We ran DFT-LDA on a two-dimensional structure of vanadium selenide VSe2 in No. 160 (1 layer) and found that its electron work function is 5.7 eV. Experimentally, VSe2 (P-3m1) has a work function of 5 eV (film, 1 layer, 300 K, synchrotron photoemission).
When intermetallic Y5Au4Al(101) in No. 123 (10.5 Å film) is calculated with GGA-PBEsol, the density of states within about 0.2 eV of the Fermi energy is 0.850 states/eV per atom.
When a two-dimensional structure of platinum palladium selenide Pt3PdSe8 is calculated with r²SCAN+rVV10, the CBM depth below vacuum is 4.9 eV.
When I substituting for Se (next to 1 Cd and 3 Zn) in Cd3Zn2S2Se3 in Cm (1 in 9) is calculated with GGA-PBEsol, the substitutional energy is 1.2 eV.
When Al6AsSb5 in Pmm2 is calculated with DFT-LDA, the computed largest spacing between adjacent energy levels near the Fermi level is 0.776 eV and the computed ε(lowest unoccupied) − ε(highest occupied) is 0.776 eV.
When S substituting for I (site 2 of 2) in K2NaYI6 in R3 (1 in 18) is calculated with GGA-PBEsol, the computed largest spacing between adjacent energy levels near the Fermi level is 2.327 eV and the computed ε(lowest unoccupied) − ε(highest occupied) is 0.713 eV.
We ran r²SCAN+SOC on scheelite LuLiF4(001) (10.5 Å film) and found that its CBM depth below vacuum is 1.6 eV.
When CuFeSb2Te2 in No. 26 is calculated with GGA-PBEsol (remark: not the ground state), the mean Fe–neighbor distance (4 nearest neighbors) is 2.492 Å.
When Ba3La3As2PSe3 in Cm is calculated with r2SCAN meta-GGA, the cell volume per atom is 33 A^3/atom.
We ran AM05 on a neutral H interstitial in Y3PdIn2Al3 in P31m (27-atom cell) and found that its density of states within about 0.4 eV of the Fermi energy is 0.355 states/eV per atom.
When the (010) surface of cesium sodium vanadium oxide Cs2NaVO4 in No. 11 (15.3 Å film) is calculated with HSE03+SOC, the CBM depth below vacuum is 1.2 eV.
We ran r²SCAN+D3(BJ) on the (100) surface of Mg3Zn2 in Immm (8.8 Å film) and found that its computed bandgap energy is 0.0 eV.
We ran HSE06 hybrid DFT on tetragonal KBH4(100) (7.0 Å film) and found that its computed bandgap energy is 6.2 eV.
When CsRbMgFeH6 in P3m1 is calculated with HSE06 hybrid DFT, the Debye temperature Θ_D from the average sound velocity is 272.0 K.
When a Zn atom occupying a Bi lattice site (Zn_Bi) (site 2 of 2) in GeBi4Se7 in No. 164 (1 in 12) is calculated with r²SCAN+rVV10, the length of lattice vector a is 4.089 Å, the unit cell dimension c is 22.66 Å, the average nearest-neighbor distance at the 6-coordinate dopant site is 3.058 Å and the ΔV_atom/V_atom is -2.091 %.
We ran GGA-PBEsol on a Re atom occupying a Zn lattice site (Re_Zn) (site 2 of 2) in α-V2Zn3O8 (1 in 6) and found that its total spin magnetic moment of the cell is 1 Bohr magnetons and its largest on-site spin moment is 0.665 Bohr magnetons.